Task: estimate the HSE06 result for MgAl2TiO6 (space group No. 146) (uniaxially strained by -2.4% along [0001]).
Answer: V/N 9.1 A^3/atom

Task: estimate the PBEsol result for potassium hexafluorotantalate (space group No. 148).
Answer: V/N 23.6 A^3/atom

Q: What does PBEsol give for BeZnTe2 (space group Pmc21)?
A: The V/N is 24.8 A^3/atom.

Q: What does PBEsol give for brookite (titania) (uniaxially strained by -0.8% along [001])?
A: The V/N is 10.6 A^3/atom.
When unstrained TiO2 (Pbca) is measured, the volume is 10.72 Å³/atom (diffraction).

Task: estimate the r2SCAN+SOC result for Cu2CdSnSeTe3 (space group No. 8).
Answer: V/N 28.8 A^3/atom

Q: What does CHGNet 0.3.0+D3(BJ) (machine-learned potential) give for Cs2KMoBrF5 (space group No. 107) ((001) plane strained biaxially by -3%)?
A: The V/N is 23.0 A^3/atom.

Task: estimate the r2SCANh result for CrTiSi3C5 (space group No. 156) ((0001) plane strained biaxially by -1%).
Answer: V/N 10.9 A^3/atom

Task: estimate the PBEsol result for MgNiO2 (space group No. 123) (remark: doubtful).
Answer: V/N 8.9 A^3/atom

Task: estimate the LDA result for tI16-B2CO.
Answer: V/N 6.2 A^3/atom

Q: What does SCAN give for Sr2FeTaO6 (space group No. 225) (remark: not the ground state)?
A: The V/N is 12.5 A^3/atom.
In experiments on Sr2FeTaO6 (P21/c), the volume is 12.57 Å³/atom (diffraction).

Task: estimate the HSE06 result for Rh3PtGa2 (space group P2/m).
Answer: V/N 13.9 A^3/atom

Q: What does optB88-vdW give for YZrCu2In2 (space group No. 187)?
A: The V/N is 20.5 A^3/atom.

Q: What does r2SCAN give for ScTiP2 (space group No. 166)?
A: The V/N is 17.0 A^3/atom.

Q: What does PET-OMAD-S+D3(BJ) (machine-learned potential) give for cuprous aluminum chloride (space group No. 82) (remark: doubtful: it relaxed to a cell whose proportions differ from the given one's by over 8%)?
A: The V/N is 21.9 A^3/atom.
Measurements on CuAlCl4 (Pna21) find a volume of 25.06 Å³/atom (293 K, diffraction).

Q: What does PBEsol give for IGZO (space group No. 160) ((0001) plane strained biaxially by -1%)?
A: The V/N is 11.6 A^3/atom.

Q: What does PBEsol give for TiNb2Ga (space group No. 131)?
A: The V/N is 16.5 A^3/atom.